Computed values

* CrCl3 (chromium(III) chloride), 2D sheet, +3% biaxial strain in its plane: HSE06 ionization potential (IP) 8.34 eV
* monoclinic Sc5AlN6 in C2/m, monoclinic, +2% biaxial strain in the (001) plane: HSE06 calculated energy gap 1.16 eV
* fcc lanthanum: PET-OMat-S (machine-learned potential) incompressibility 21 GPa [experimental value: bulk modulus 23.1 GPa (fcc)]
* fluorite-type nickel disilicide, at 4.5 GPa: r²SCAN (remark: without LO-TO splitting) highest Γ-point phonon frequency 350 cm-1
* rhombohedral CoCu in R-3m, rhombohedral: PBEsol average DOS within approximately ±0.4 eV of the Fermi level 0.977 states/eV per atom, spin polarization near the Fermi level -63.51 %, largest local spin magnetic moment μ_spin 1.611 μB
* sphalerite (zinc sulphide), +2% biaxial strain in the (111) plane: PET-OMAD-S+D3(BJ) (machine-learned potential) E_strain 7.378 meV per atom, half-trace of the in-plane stress tensor (compression negative) 3.090 GPa
* monoclinic ScSbSeTe2 in Cm, monoclinic: PET-MAD-S 1.6+D3(BJ) (machine-learned potential) incompressibility 37 GPa
* TaWMo2Si8 in I-4m2: PET-OMAD-S (machine-learned potential) elastic stiffness coefficient c44 158.7 GPa
* D022 titanium trialuminide in I4/mmm, tetragonal, -2.4% uniaxial strain along [110]: PBE average lateral strain 0.264 %
* rhombohedral CdMnSe2 in R-3m, rhombohedral, -1.2% biaxial strain in the (0001) plane: MACE-MPA-0 (machine-learned potential) E_strain 1.963 meV per atom, half-trace of the in-plane stress tensor (compression negative) -1.186 GPa
* cubic SrNbO3, -1.5% uniaxial strain along [110], other dimensions held: PET-OMAD-S (machine-learned potential) minimum optical phonon frequency ω_min at the Γ point (imaginary modes negative) 77.78 cm-1
* BaCd4La in F-43m, +1.5% uniaxial strain along [001]: PBEsol cell volume per atom 26.9 A^3/atom
* CdI2-type hafnium diselenide, +1% biaxial strain in the (0001) plane: PBE+D3(BJ) E_strain 1.654 meV per atom, half-trace of the in-plane stress tensor (compression negative) 1.362 GPa
* spinel Ga2ZnO4: PBE cell volume per atom 10.8 A^3/atom
* rhombohedral GaAlAsSb in R3m, rhombohedral, +1% biaxial strain in the (0001) plane: PET-OMat-S (machine-learned potential) cell volume per atom 27.5 A^3/atom
* monoclinic ordered Cd0.5Zn0.5O in Cm, monoclinic, Cm order with 61% unlike pairs: PET-OMAD-S (machine-learned potential) cell volume per atom 13.8 A^3/atom
* CsCl-type AuLi, on the lattice of AuZn: revPBE average DOS within approximately ±0.2 eV of the Fermi level 0.236 states/eV per atom, avg. Fermi velocity vF 11.18 10⁵ m/s
* cubic Pb2TiReO6 in Fm-3m, cubic: PBE (remark: doubtful) average DOS within approximately ±0.2 eV of the Fermi level 0.441 states/eV per atom
* orthorhombic KCu2NbSe4 in Ama2, orthorhombic, -2.4% biaxial strain in the (001) plane: PBE lattice parameter a 7.648 Å, b-axis length 18.86 Å, lattice parameter c 5.776 Å, ρ 4.585 g/cm^3, nearest-neighbor distance averaged over all atoms 2.561 Å, shortest Nb nearest-neighbour distance 2.420 Å [experimental value: KCu2NbSe4 (Ama2): a = 7.645, b = 18.791, c = 5.663 Å (single crystal, 106 K, single-crystal X-ray diffraction, on the paper's own axes)]
* tetragonal Ti2CS2 in I4/mmm, tetragonal, on the lattice of Hf2CS2: r2SCAN+D3(BJ) (remark: doubtful) average DOS within approximately ±0.2 eV of the Fermi level 0.244 states/eV per atom
* CdGeCl6, 2D sheet: PBE calculated direct band gap 2.572 eV
* tetragonal Ni3Cu4 in I4/mmm, tetragonal, at 16 GPa: PBEsol lattice parameter a 2.430 Å, lattice parameter c 24.05 Å, ρ 10.07 g/cm^3, nearest-neighbor distance averaged over all atoms 2.411 Å, shortest Cu nearest-neighbour distance 2.422 Å, longest center-to-vertex distance in the Cu coordination polyhedron 2.459 Å
* tetragonal ordered In0.25Ga0.75P in P-4m2, tetragonal: PET-OMat-S+D3(BJ) (machine-learned potential) formation enthalpy -0.33 eV per atom
* rhombohedral Ag2TaNbO6 in R3, rhombohedral, at 6 GPa: PBEsol lattice parameter a 5.427 Å, lattice parameter c 13.67 Å, ρ 8.367 g/cm^3, nearest-neighbor distance averaged over all atoms 2.021 Å, average distance from the Ag site to its 6 nearest neighbors 2.540 Å